Lu₂SbBi (R3̄m, no. 166)
functional: PBEsol
average DOS within approximately ±0.2 eV of the Fermi level: 0.158 states/eV per atom
average Fermi velocity: 7.563 10⁵ m/s

ordered Sc₀.₅Ga₀.₅N (P3m1, no. 156)
functional: r2SCAN
effective mass of electrons: 0.22 m_0

Fe₈Co₇Ni (P4/mmm, no. 123), biaxially strained by -2% in the (001) plane
functional: PET-OMat-S (machine-learned potential)
energy relative to the unstrained structure: 3.042 meV per atom
mean in-plane normal stress in the tension-positive convention: -1.981 GPa

indium orthovanadate (InVO₄) (Cmmm, no. 65)
functional: PBE
computed Eg^dir: 0.623 eV

beta-Si3N4 (P63/m), started as P63
functional: PBE+D3(BJ)
remark: doubtful: it includes the strain energy of another functional's geometry
E − E(P31c): -3.50 meV per atom

GeSi₂O₆ (C2, no. 5), under biaxial strain of +1.5% in the (001) plane, other dimensions fixed
functional: PBE
energy relative to the unstrained structure: 1.143 meV per atom
mean in-plane normal stress in the tension-positive convention: 1.222 GPa

W₂MoSi₆ (C222, no. 21), biaxially strained by +2.4% in the (100) plane
functional: PBE
computed bandgap energy: 0.00 eV

ordered Cd₀.₅Mg₀.₅Te (P3m1, no. 156), biaxially strained by +1.6% in the (0001) plane
functional: PBEsol
V/N: 34.4 Å^3/atom

SnSi₅ (Imm2, no. 44)
functional: MACE-MPA-0 (machine-learned potential)
remark: without LO-TO splitting
highest phonon wavenumber at q = 0 (without LO–TO splitting): 424 1/cm

cubic aluminium arsenide, +6.75% [110]/[001] shear strain
functional: PET-OMat-S (machine-learned potential)
energy relative to the unstrained structure: 17.63 meV per atom
shear component of the stress tensor: 3.551 GPa

zirconium orthogermanate (ZrGeO₄) (P4̄m2, no. 115)
functional: WC
effective mass of electrons: 0.24 m_0

Ru4SiGe3 (R3), on the lattice of Co4SiGe3
functional: vdW-DF-cx
computed bandgap energy: 0.15 eV

Ga₂Al₂Se₃S (P3m1, no. 156), P = 1.5 GPa
functional: r2SCAN+D4
computed Eg^dir: 2.125 eV

diantimony tritelluride (Sb₂Te₃) (R3̄m, no. 166), [112̄0] axis strained by +1.5%, remaining dimensions unchanged
functional: PET-OMAD-S+D3(BJ) (machine-learned potential)
remark: without LO-TO splitting
highest phonon wavenumber at q = 0 (without LO–TO splitting): 160 1/cm
measured: unstrained Sb2Te3 (rhombohedral, R-3m): highest zone-centre phonon 165 cm⁻¹ (Raman spectroscopy)

rutile TiO2 (P42/mnm)
functional: WC
remark: doubtful: it includes the strain energy of another functional's geometry
ΔHf: -3.09 eV atom⁻¹
measured: formation enthalpy -218 kcal/mol (rutile)

trimagnesium diphosphide (Mg₃P₂) (P3̄m1, no. 164), biaxially strained by -0.5% in the (0001) plane
functional: r2SCAN
computed bandgap energy: 1.63 eV
measured: unstrained Mg3P2 (Ia-3): band gap 1.6 eV (approximate value)